BiSbTe₃ (space group P2/m, monoclinic), uniaxial strain ∥ [010]: +3%
functional: HSEsol
calculated smallest direct gap: 0.303 eV

baddeleyite-type TiO2 (space group P21/c)
functional: optB88-vdW
calculated smallest direct gap: 2.328 eV
experiment: TiO2 (anatase, I41/amd): smallest direct gap = 3.5 eV

InGaP2 (space group P3m1), at 6 GPa
functional: HSE06@PBE
calculated smallest direct gap: 1.757 eV
experiment: Ga0.5In0.5P (alloy, F-43m) at ambient pressure: band gap = 1.9 eV (298 K, direct, random alloy (disordered Ga/In))

KLiTa₂O₆ (space group R3, rhombohedral), at 1.5 gigapascals
functional: HSE06@PBE
calculated smallest direct gap: 4.507 eV

GeSi3O8 (space group C2), +1.6% biaxial strain in the (001) plane, other dimensions held
functional: revPBE
calculated smallest direct gap: 4.972 eV

InGaAl₂O₆ (space group Cm, monoclinic), under biaxial strain of +4.5% in the (010) plane, other dimensions fixed
functional: PBE0@PBE
calculated smallest direct gap: 4.565 eV

PbO, two-dimensional crystal, -1% in-plane biaxial strain
functional: GLLB-SC
calculated smallest direct gap: 5.112 eV

In₃AlO₆ (space group R3, rhombohedral)
functional: RPBE
calculated smallest direct gap: 1.676 eV

Sr2ZrTiO6 (space group Pmm2)
functional: mBJ
calculated smallest direct gap: 3.804 eV

MoSeS (space group P3̄m1, trigonal)
functional: DFT-HSE06
calculated smallest direct gap: 2.170 eV

tetragonal perovskite BaTiO₃
functional: DFT-r2SCAN
calculated smallest direct gap: 2.703 eV
experiment: smallest direct gap = 3.05 eV (298 K, optical absorption)

InGa2Al3N6 (space group P3m1)
functional: DFT-PBEsol
calculated smallest direct gap: 1.065 eV

AuSbSSe (space group R3m, rhombohedral), at 1 gigapascals
functional: HSE06@PBE
calculated smallest direct gap: 2.153 eV

HfPtSe4 (space group P2/m)
functional: optB88-vdW
calculated smallest direct gap: 0.573 eV

Ga2Al2GeO8 (space group C2/m), on the lattice of Ga2Al2SiO8
functional: DFT-PBEsol
calculated smallest direct gap: 3.490 eV

HfZr₂TiO₈ (space group Pm, monoclinic), uniaxial strain ∥ [001]: +1%
functional: DFT-PBE
calculated smallest direct gap: 3.673 eV

WS2, sheet, +1% uniaxial strain along a shortest lattice vector
functional: DFT-HSE06
calculated smallest direct gap: 2.237 eV

YGaN₂ (space group P3m1, trigonal)
functional: DFT-HSE06
calculated smallest direct gap: 2.168 eV

cotunnite-type CaH2 (space group Pnma)
functional: GLLB-SC
calculated smallest direct gap: 6.598 eV

Cd3Al2SnO8 (space group Cm)
functional: HSE03
calculated smallest direct gap: 2.321 eV

GeSb₂Te₄ (space group R3m, rhombohedral)
functional: DFT (LDA)
remark: doubtful: the gap is so narrow that the bands may be crossed or inverted
calculated smallest direct gap: 0.193 eV

Al₂PAs (space group R3m, rhombohedral)
functional: DFT (LDA)
calculated smallest direct gap: 2.159 eV

zinc-blende BP, uniaxial strain ∥ [111]: -1.5%
functional: DFT-PBEsol
calculated smallest direct gap: 3.200 eV
experiment: BP (F-43m): smallest direct gap = 4.25 eV (film, photo- and electroreflectance)

PbZnSe2 (space group P-6m2)
functional: WC
calculated smallest direct gap: 0.338 eV